## PtCu (Pmmn)
PET-OMAD-S (machine-learned potential) results
Hill-averaged shear modulus G_H: 53.11 GPa
polycrystalline Young's modulus (Hill): 146.8 GPa
VRH Poisson's ratio: 0.383
polycrystalline longitudinal sound velocity: 4.167 km s⁻¹
shear sound speed (polycrystalline): 1.817 km s⁻¹
elastic-constant Debye temperature T_D: 257.6 K
experimental value: PtCu (R-3m): Debye temperature = 314 K (from the low-temperature heat capacity, on a sample with 50.44 at.% Pt)

## Li4OBr2 (I4/mmm), uniaxial strain ∥ [110]: +1.5%
PET-MAD-S 1.6 (machine-learned potential) results
lowest optical-branch frequency at the BZ center (negative for an imaginary mode): 84.66 cm-1

## NaLiSeO4 (F-43m)
RPA@r²SCAN results
ΔH_f: -1.4 eV per atom

## Hg7S6Se (R3m)
PET-OMAD-S+D3(BJ) (machine-learned potential) results
bulk modulus B_0: 62 GPa

## Nb5In (P4/mmm), +2.4% biaxial strain in the (001) plane
PET-OMat-S (machine-learned potential) results
strain-induced change in total energy: 13.66 meV/atom
avg. in-plane stress (+ = tension): 4.646 GPa

## InGa3P3Sb (P3m1), +1.6% (11-20) biaxial strain
PET-OMat-S (machine-learned potential) results
strain-induced change in total energy: 4.772 meV/atom
avg. in-plane stress (+ = tension): 1.916 GPa

## Fe2Co2Al (R-3m)
HISS results
atomic volume: 12 Å^3/atom

## Cd2Pb2SnS5 (R3m), using the Mg2Pb2SnS5 cell parameters
HSE06 hybrid DFT results
calculated band gap E_g: 0.9 eV

## Sn2Pb3Si3 (R3m)
DFT-LDA results
density of states within about 0.2 eV of the Fermi energy: 0.443 states/eV per atom

## In2ZrF6 (P-3m1), -2.4% (0001) biaxial strain
rVV10 results
lowest optical-branch frequency at the BZ center (negative for an imaginary mode): 33.74 cm-1

## HgZnS2 (I-42d)
Stillinger-Weber (force field) results
c44: 27.31 GPa
VRH Poisson's ratio: 0.360
polycrystalline longitudinal sound velocity: 4.148 km s⁻¹
shear sound speed (polycrystalline): 1.939 km s⁻¹
elastic-constant Debye temperature T_D: 230.8 K

## KCdSbBrF5 (P1)
GGA-PBEsol results
average electron effective mass: 1.29 m0